Simulation summary

- F2Ni9O8 (C2/m): r2SCAN+U mass density 6.29 g/cm^3, ΔE vs. competing phases 34 meV per atom
- Cl3ILi4 (I-42m): r2SCANh net spin moment 0.00 μB per atom
- F6RbTa (P42/mcm): DFT-r2SCAN ΔE_f -3.51 eV/atom
- BBe2Mo (R-3m): DFT-PBE mass density 5.76 g/cm^3, ΔE vs. competing phases 253 meV per atom, cohesive energy 5.05 eV/atom, D(E_F) 0.20 per eV per atom
- GdRh6Sb4 (P-6m2): DFT-r2SCAN atomic volume 18.1 Å^3/atom
- NaScW2O8 (C2/c): DFT-HSE06 theoretical smallest valence-to-conduction band separation at the same k-point 4.76 eV
- BiCaO8PW (I-4m2): a learned potential, on a structure that the potential relaxed and DFT didn't volume after relaxation with a machine-learning interatomic potential instead of DFT 13.63 Å^3/atom, MLFF formation energy E_form of the MLFF-optimised structure without DFT re-optimisation -2.386 eV/atom, energy relative to competing phases from a machine-learning potential, on a geometry optimized with the potential but not with DFT 87 meV per atom
- Lu4Pt7Ga6 (Im-3m): DFT-r2SCAN mass density 14.07 g/cm^3, ΔE vs. competing phases -42 meV per atom, cohesive energy 5.48 eV/atom, D(E_F) 0.24 per eV per atom
- AsPtSc (Pnma): DFT-r2SCAN ΔE_f -1.19 eV/atom
- AcO4V (I41/amd), temperature: 1200: PET-MAD, by classical dynamics at 300 K linear expansion coefficient α at room temperature from uMLIP molecular dynamics 5.8 ppm/K
- F5FeOZr (Cmcm): DFT-PBE mass density 3.18 g/cm^3, ΔE vs. competing phases 24 meV per atom, cohesive energy 5.43 eV/atom
- K2InBrF4 (P4/mmm): DFT-HSE06 theoretical smallest valence-to-conduction band separation at the same k-point 3.05 eV
- KO3Sb (Fd-3m): DFT-HSE06 theoretical smallest valence-to-conduction band separation at the same k-point 3.50 eV, mass density 4.83 g/cm^3, ΔE vs. competing phases 25 meV per atom
- Cm2RuSi3 (Fmmm): DFT-r2SCAN mass density 9.43 g/cm^3, ΔE vs. competing phases 112 meV per atom, cohesive energy 5.32 eV/atom, D(E_F) 0.55 per eV per atom
- RbAuO2 (Cmcm): r2SCANh ΔE_f -0.85 eV/atom
- BrClGd (P-3m1): r2SCAN+rVV10 mass density 5.43 g/cm^3, ΔE vs. competing phases -4 meV per atom, cohesive energy 4.56 eV/atom
- Mn4Ni2In (P4/mmm): DFT-r2SCAN atomic volume 15.4 Å^3/atom
- Ba2CuNaO4 (I4/mmm), compare: mixture: PBEsol against the same mixture formation energy with respect to competing phases (PBEsol) -32 meV per atom
- As4K3NaPt2 (P-1): DFT-HSE06 theoretical smallest valence-to-conduction band separation at the same k-point 1.45 eV
- B2BaF2O3 (P63cm): DFT-r2SCAN ΔE_f -3.18 eV/atom
- BaNiS2 (P4/nmm): r2SCAN+rVV10 mass density 4.93 g/cm^3, cohesive energy 4.78 eV/atom, D(E_F) 0.26 per eV per atom; vs lab value: density 4.94 g/cm³ (tetragonal, single crystal, directly measured density)
- RhTe4 (Ccce): r2SCAN+rVV10 net spin moment 0.00 μB per atom
- AsMnNi (P4/nmm), transition: Néel: PBE linear response, mean field linear-response MFA antiferromagnetic transition temperature T_N 828 K
- Be3C4Ta2 (P63/mmc): DFT-r2SCAN mass density 8.51 g/cm^3, ΔE vs. competing phases 283 meV per atom, cohesive energy 6.59 eV/atom, D(E_F) 0.20 per eV per atom
- BaCoCuO3 (C2/c): DFT-r2SCAN mass density 5.74 g/cm^3, ΔE vs. competing phases 68 meV per atom, cohesive energy 4.84 eV/atom
- B2Be2Ni (Pnnm): DFT-PBE net spin moment 0.00 μB per atom
- Ge2LiO6V (C2/c): r2SCAN+U+rVV10 highest magnetic moment on any atom 1.50 μB, J_s 0.00 T, magnetic energy difference ΔE = E_other − E_FM (lowest-energy other order) -29 meV per magnetic atom; vs lab value: Ge2LiO6V (monoclinic pyroxene, antiferromagnetic, P21/c): ordered moment 1.14 μB (powder, for V, neutron scattering)
- Nb3B (Pm-3n): DFT-r2SCAN modulus of elasticity in shear 59 GPa, elastic modulus (E) 160 GPa
- GeTa2 (Pnma): DFT-PBE ΔE_f -0.32 eV/atom
- Co2Pt (Cmcm): DFT-r2SCAN ΔE_f -0.08 eV/atom
- Cu2LuTe4Y (P2/m): DFT-HSE06 theoretical smallest valence-to-conduction band separation at the same k-point 1.20 eV
- SrCd2I6 (P-3m1): DFT-HSE06 theoretical band gap 3.44 eV